Crystal, Space group, Case, Functional, Remark, Result, measured
TiPdNiAl, F-43m, -, HSE, -, cell volume per atom 13.8 Å3/atom, -
triclinic Sc2TeSe3, #1, -3% equibiaxial strain in (010), GGA-PBEsol, -, calculated E_gap 0.00 eV, -
monoclinic Sr2Ga2Al2TeS7, #8, -, r²SCAN, doubtful: two programs disagree under PBEsol, longest S–X distance (X = first-shell neighbor) 2.302 Å, -
orthorhombic Ti3Ta2NbMn3Ru3, #35, -, r²SCAN, -, DOS within ~0.4 eV of E_F 0.267 states/eV per atom; highest Gamma-point phonon wavenumber of the calculated cell 341.7 1/cm; TiNbMnRu–TiTaMnRu mixing energy (P4mm endmembers as reference) 0.494 meV atom⁻¹, -
tetragonal V-Pd compound V3Pd2, #139, -, GGA-PBEsol, -, bulk elastic modulus 200 GPa, -
hexagonal ScNiSi (scandium nickel silicide), #189, -, PET-OMat-S (machine-learned potential), -, softest optical mode frequency at q = 0 (negative if unstable) 170.2 1/cm, -
Ca2CuNi2, Immm, -, AM05, -, DOS within ~0.2 eV of E_F 0.495 states/eV per atom, -
tetragonal Hf-Zn-In compound Hf3Zn2In, #123, -, optB88-vdW, doubtful: it includes the strain energy of another functional's geometry, enthalpy of formation -0.15 eV atom⁻¹, -
orthorhombic CdHgZnTe3 (cadmium mercury zinc telluride), #25, -, GGA-PBEsol, -, bulk elastic modulus 44 GPa, -
hexagonal RbY2InS4 (rubidium yttrium indium sulfide), #187, -, BEEF-vdW, -, C13 22.49 GPa; C33 77.64 GPa; C44 19.53 GPa; ν_VRH 0.261; longitudinal wave speed c_L in a polycrystal 4.365 km s⁻¹; aggregate shear-wave velocity V_S 2.483 km s⁻¹, -
orthorhombic KCuO (potassium copper oxide), #63, -, HSE12s, -, cell volume per atom 21.8 Å3/atom, KCuO (I-4m2): volume = 19.82 Å³/atom (diffraction)
trigonal BiSbSSe2, #156, -, rVV10, -, softest optical mode frequency at q = 0 (negative if unstable) 42.17 1/cm, -
NbMo4Pt2Ru, P-4m2, -, HSE, -, DOS within ~0.2 eV of E_F 0.337 states/eV per atom, -
hexagonal Zr4AuInN2 (zirconium gold indium nitride), #187, -, MACE-MPA-0 (machine-learned potential), -, softest optical mode frequency at q = 0 (negative if unstable) 55.73 1/cm, -
rhombohedral ScGaCO, #166, lattice fixed to that of ScAlCO, MACE-MPA-0 (machine-learned potential), without LO-TO splitting, maximum zone-center phonon frequency (no LO-TO splitting) 577 1/cm, -
Sc2Co3Ga, R-3m, at 10 GPa, DFT-LDA, -, DOS within ~0.2 eV of E_F 1.049 states/eV per atom, -
trigonal InAl2AsP2, #156, -, DFT-LDA, -, conduction-band effective mass 0.34 m₀, -
orthorhombic CaRuO3 (calcium ruthenium oxide), #63, -, PET-OMAD-S (machine-learned potential), -, cell volume per atom 10.9 Å3/atom, CaRuO3 (Pnma): volume = 11.29 Å³/atom (diffraction)
trigonal In2Al4P5Bi, #156, -, HSE, -, calculated E_gap 0.34 eV, -
monoclinic InAl2P2Sb, #8, -, PET-OMat-S (machine-learned potential), -, cell volume per atom 25.4 Å3/atom, -
cubic SnRuGe (tin ruthenium germanide), #216, -, AM05, -, DOS within ~0.2 eV of E_F 0.787 states/eV per atom; average v_F 4.756 10⁵ m/s; modulus of rigidity (Hill average) 14.34 GPa; VRH-averaged elastic modulus E 41.51 GPa; C11 158.5 GPa; C12 119.4 GPa, -
tetragonal BaMg2H6 (barium magnesium hydride), #123, -, r²SCAN, doubtful, hole effective mass m_h* harmonically averaged over directions 0.693 m₀, -
YNbO4, F-43m, -, r2SCAN+D3(BJ), -, softest optical mode frequency at q = 0 (negative if unstable) 36.87 1/cm; mean high-frequency relative permittivity 2.226; directionally averaged long-wavelength refractive index 1.492; birefringence (n_e − n_o) 0.000, -
tetragonal YSbOS2, #129, -, MACE-MPA-0+D3(BJ) (machine-learned potential), -, modulus of rigidity (Hill average) 29.19 GPa; VRH-averaged elastic modulus E 75.91 GPa; C11 141.7 GPa; C12 69.44 GPa; C13 26.22 GPa; C33 81.91 GPa, -
cubic Ca-La-Pd-Cu compound CaLaPdCu, #216, -, HSE12, -, DOS within ~0.2 eV of E_F 0.459 states/eV per atom; average v_F 6.910 10⁵ m/s, -
MgZr2Ta, Cmmm, -, r2SCAN+SOC, -, DOS within ~0.2 eV of E_F 0.900 states/eV per atom; average v_F 2.816 10⁵ m/s, -
Be3CdZn3Te7, R3m, -, PET-OMAD-S (machine-learned potential), without LO-TO splitting, maximum zone-center phonon frequency (no LO-TO splitting) 481 1/cm, -
hexagonal Y2O3, #164, "+1.8% shear, axes [0001] and [11-20]", sX-LDA, -, calculated minimum direct band gap 5.686 eV, unstrained Y2O3 (Ia-3): band gap = 5.6 eV (approximate)
YCoH6, R-3m, -, SevenNet-l3i5 (machine-learned potential), without LO-TO splitting, maximum zone-center phonon frequency (no LO-TO splitting) 2015 1/cm, -
rhombohedral Sr-Ir-Zn compound Sr2IrZn, #160, -, r²SCAN, -, enthalpy of formation -0.35 eV atom⁻¹, -
rhombohedral K2ScTlI6 (potassium scandium thallium iodide), #146, -, DFT-LDA, -, enthalpy of formation -1.48 eV atom⁻¹, -
graphite (C), #194, "+3.6% shear, axes [11-20] and [0001]", rVV10, -, total energy per atom referenced to zero strain 0.162 meV atom⁻¹; shear stress τ 0.167 GPa, -